TiRuSb2O8 (Amm2)
functional: GGA-PBEsol
enthalpy of formation: -1.61 eV/atom

tetragonal Sr4CuAuBi2 (P4/mmm)
functional: r²SCAN
cell length a: 5.634 angstrom
length of lattice vector c: 7.930 angstrom
theoretical density: 6.788 g/cm³
mean NN distance: 3.443 angstrom

monoclinic ordered Cd2Ge0.5Si0.5O4 (P2/m), using the Cd4SnSiO8 cell parameters
functional: GGA-PBEsol
remark: doubtful
hole effective mass (harmonic mean over directions): 4.582 m₀

monoclinic In4BAs3Sb2 (Cm), +2% (001) biaxial strain
functional: r²SCAN
cell length a: 14.42 angstrom
b-axis length: 4.316 angstrom
length of lattice vector c: 10.40 angstrom
theoretical density: 5.551 g/cm³
mean NN distance: 2.488 angstrom
shortest Sb–neighbor distance in the first coordination shell: 2.335 angstrom

B-Nb2O5 (C2/c)
functional: WC
electron effective mass: 1.20 m₀
experiment: Nb2O5 (α): electron mass 4 m_e (oxygen-deficient, n-type, Seebeck effect)

ε-InSe (P-6m2), +2.4% strain applied along the [11-20] axis
functional: mBEEF
theoretical Eg^dir: 0.789 eV
experiment: unstrained InSe (P-6m2): band gap 1.31 eV (4 K, near-band-edge photoluminescence peak)

hexagonal Sc6NiPt3Cu6 (P-6), at p = 3 GPa
functional: r²SCAN
relative change in volume ΔV/V0: -2.474 %

orthorhombic Mo2IrPt5 (Amm2), -1% (001) biaxial strain
functional: SOGGA
volume: 14.6 Å^3/atom